Computed values

InAuTe2 [P1, #1], +1.6% biaxial strain in the (001) plane, other dimensions held
functional: MS0
average in-plane stress (σxx + σyy)/2 (tensile > 0): 0.817 GPa

AlAgTe2 [Pmn21, #31], -1.6% biaxial strain in the (100) plane
functional: DFT-PBEsol
remark: without LO-TO splitting
maximum zone-center phonon frequency (no LO-TO splitting): 351 1/cm

shcherbinaite (V2O5), -1.5% biaxial strain in the (100) plane
functional: DFT (LDA)
theoretical bandgap: 1.65 eV
experiment: unstrained V2O5 (orthorhombic alpha-V2O5, Pmmn): optical gap 2.47 eV (powder, UV-Vis absorption)

Ti5Ge [Cmmm]
functional: DFT (r2SCAN)
mass per unit volume: 5.250 g/cm³
avg. NN distance rNN: 2.754 Å
a-axis lattice constant: 3.942 Å
b-axis length: 13.02 Å
lattice parameter c: 3.846 Å
average distance from the Ti site to the atoms in its nearest-neighbour shell: 2.981 Å